SnGeSi2O8 [C2] | GGA-PBEsol | mean electron effective mass: 0.64 electron masses
SrSnO2 [P4mm] | DFT-LDA (remark: doubtful: it includes the strain energy of another functional's geometry) | formation energy: -2.23 eV per atom
FeCo3Si2O8 [Imma] | PBE+U | lattice constant a: 5.812 Å | lattice constant b: 11.56 Å | lattice constant c: 8.504 Å
sodium ferrite [R-3m], +0.8% [0001] uniaxial strain | CHGNet 0.3.0 (machine-learned potential) | volume: 11.1 Å³ per atom [experiment: unstrained NaFeO2 (Pna21): volume = 13.60 Å³/atom (diffraction)]
Ba2MnFeO6 [P4/mmm], +2% biaxial strain in the (001) plane | r2SCAN meta-GGA | density of states within about 0.2 eV of the Fermi level: 0.120 states/eV per atom | spin polarisation near the Fermi level: 71.05 % | largest spin moment on one atom: 3.120 μB
BiSbS2I2 [Pmn21], +1.5% [100] uniaxial strain, lateral dimensions fixed | PBE+D3(BJ) | energy relative to the unstrained cell: 1.228 meV/atom | uniaxial stress, positive in tension: 0.882 GPa
MoW3Se8, 2D sheet, lattice parameters set to MoW3S8 values | HSEsol | calculated smallest direct gap: 1.964 eV
NbNiSi [F-43m], at a pressure of 6 GPa | GGA-PBEsol | lowest optical phonon at the zone centre (negative if imaginary): 278.1 cm⁻¹
tetragonal bismuth chloride oxide [P4/nmm] | GGA-PBE | calculated band gap: 2.65 eV [experiment: band gap = 3.21 eV (undoped)]
LiBeP [P4/nmm] | PET-OMat-S (machine-learned potential) | shear modulus (Hill average): 45.62 GPa | Young's modulus (Hill average): 108.8 GPa | elastic constant C11: 165.1 GPa | elastic constant C12: 2.85 GPa | elastic constant C13: 20.74 GPa | elastic constant C33: 114.8 GPa
Pt3Pd [Cmmm] | GGA-PBEsol | lattice constant a: 5.534 Å | lattice constant b: 7.800 Å | lattice constant c: 2.753 Å | density: 19.33 g/cm³ | mean distance to the nearest neighbour: 2.753 Å
SbAlPAs [P3m1] | GGA-PBEsol | lowest optical phonon at the zone centre (negative if imaginary): 36.34 cm⁻¹
In2AlPSb2 [I-4m2] | PET-MAD-S 1.6 (machine-learned potential) | volume: 29.9 Å³ per atom
InAlN2 [P3m1], (0001) plane strained biaxially by +1% | GW (G0W0@PBE) | calculated band gap: 1.81 eV [experiment: Al0.5In0.5N (alloy, wurtzite, P63mc): optical gap = 2.56 eV (film, sputtered on sapphire, degenerate n-type 10^20-10^21 cm-3, Burstein-Moss shifted)]
TiO2 [Fd-3m], -1.5% biaxial strain in the (001) plane | GFN1-xTB (tight binding) | energy relative to the unstrained cell: 1.726 meV/atom | mean in-plane stress, positive in tension: -0.876 GPa
hexagonal La2O3 [P-3m1] | DFT-LDA | calculated smallest direct gap: 3.817 eV [experiment: La2O3 (C-form, Ia-3): optical gap = 5.6 eV (film, onset of strong absorption, UV absorption edge)]
TaNbC2 [P-3m1] | PET-OMAD-S (machine-learned potential) | bulk modulus: 286 GPa
NbNiAl2 [I-4m2], (001) plane strained biaxially by -1.5% | MACE-MPA-0 (machine-learned potential) (remark: without LO-TO splitting) | highest zone-center phonon frequency: 382 cm⁻¹
WZ aluminum arsenide, (0001) plane strained biaxially by +3% | GW (G0W0@LDA) | calculated smallest direct gap: 1.579 eV [experiment: unstrained AlAs (zinc blende, F-43m): smallest direct gap = 3.03 eV (300 K)]
Pb2TiSnO6 [I4/m] | r²SCAN+rVV10 | mean electron effective mass: 0.37 electron masses
Mo2PS2 [R-3m], at a pressure of 6 GPa | r²SCAN+rVV10 | density of states within about 0.2 eV of the Fermi level: 0.611 states/eV per atom
double perovskite La2CrFeO6 [R-3] | HSE06 hybrid DFT | net magnetic moment: 0.20 μB per atom
Sc3In2N5 [I4/mmm] | GGA-PBE | lattice constant a: 3.240 Å | lattice constant c: 23.13 Å | density: 5.943 g/cm³ | mean distance to the nearest neighbour: 2.256 Å
PbCdSeTe [R3m], at a pressure of 8 GPa | HSE06 hybrid DFT (remark: doubtful: the k-points may have missed a band edge, or a crossing of bands) | calculated band gap: 0.24 eV
NaHTeO4 [P21/c], lattice parameters set to NaHSeO4 values | LAK | calculated smallest direct gap: 3.209 eV
Cu2ZnHfSe4 [I-42m] | r2SCAN meta-GGA | formation energy: -0.76 eV per atom
ScAlN2 [R-3m] | r2SCAN meta-GGA | calculated band gap: 1.16 eV
CsCl-type CsBr [Pm-3m], at 2 GPa | PBEsol+D3 | hole mass (harmonic mean over directions): 0.871 m_e
BaMoP2O8 [C2/m], -2% uniaxial strain along [001] | MACE-MPA-0 (machine-learned potential) | energy relative to the unstrained cell: 1.344 meV/atom | uniaxial stress, positive in tension: -1.410 GPa
Ni3Fe [R-3m], at 3 GPa | SevenNet-0 (machine-learned potential) | volume: 10.7 Å³ per atom [experiment: Ni3Fe (Pm-3m) at ambient pressure: volume = 11.14 Å³/atom (diffraction)]
B11 ZrAg [P4/nmm], -1% biaxial strain in the (100) plane | r2SCAN meta-GGA (remark: without LO-TO splitting) | highest zone-center phonon frequency: 214 cm⁻¹
SrTaSbO6 [F-43m] | GGA-PBEsol | lattice constant a: 7.876 Å | density: 6.611 g/cm³ | mean distance to the nearest neighbour: 2.058 Å